DFT results

| Crystal | Symmetry | System | Theory | Volume [Å³ per atom] | observed |
|---|---|---|---|---|---|
| Cu4InAu3Sn4 | P4mm | - | PET-OMAD-S (machine-learned potential) | 18 | - |
| B1 lanthanum nitride | - | under biaxial strain of +3% in the (001) plane | PBEsol+SOC | 19 | unstrained LaN (Fm-3m): volume = 18.62 Å³/atom (diffraction) |
| tetragonal Pt6FeMn | P4/mmm, tetragonal | under biaxial strain of +0.5% in the (100) plane | CHGNet 0.3.0 (machine-learned potential) | 15 | - |
| thortveitite-type magnesium pyroarsenate | - | - | CHGNet 0.3.0 (machine-learned potential) | 12 | volume = 11.77 Å³/atom (diffraction) |
| cubic Ti (titanium) | Im-3m, cubic | - | PBEsol | 17 | volume = 17.68 Å³/atom (298 K, diffraction) |
| SnSi4C3Ge2 | P3m1 | at 5 GPa | PET-MAD-S 1.6 (machine-learned potential) | 15 | - |
| orthorhombic FeMnTa | Amm2, orthorhombic | uniaxially strained by -1% along [100] | PET-OMat-S (machine-learned potential) | 13 | - |
| monoclinic Ga3AlIn4N7P | Pm, monoclinic | under biaxial strain of +3% in the (001) plane | GFN1-xTB (tight binding) | 16 | - |